Q: What does CAM-B3LYP give for orthorhombic magnesium selenate (MgSeO$_4$) in No. 31?
A: The calculated E$_g$^dir is 8.919 eV.

Q: What does HSE03 give for tetragonal indium phosphate (InPO$_4$) in No. 141 (in the unit cell of LuPO$_4$)?
A: The calculated E$_g$^dir is 4.414 eV.

Q: What does vdW-DF3-opt1 give for trigonal In$_2$Al$_4$P$_3$As$_3$ in No. 156?
A: The calculated E$_g$^dir is 0.873 eV.

Task: estimate the DFT-HSE06 result for Hg2Zn3Se4Te in R3m.
Answer: calculated E$_g$^dir 0.664 eV

Task: estimate the HSE06+D3 result for orthorhombic tin dioxide (SnO$_2$) in No. 72 (at 6 GPa).
Answer: calculated E$_g$^dir 2.435 eV
When SnO2 (P42/mnm) at ambient pressure is measured, the band gap is 3.6 eV (300 K, optical).

Task: estimate the r2SCAN+SOC result for monoclinic BaSrPb$_4$Te$_6$ in No. 12 (uniaxial strain ∥ [010]: -1.2%).
Answer: calculated E$_g$^dir 0.850 eV

Q: What does DFT-r2SCAN give for PbGeS2 in R-3m?
A: The calculated E$_g$^dir is 0.281 eV.

Task: estimate the HSE12s result for tetragonal SrMgCdN$_2$ in No. 107.
Answer: calculated E$_g$^dir 0.874 eV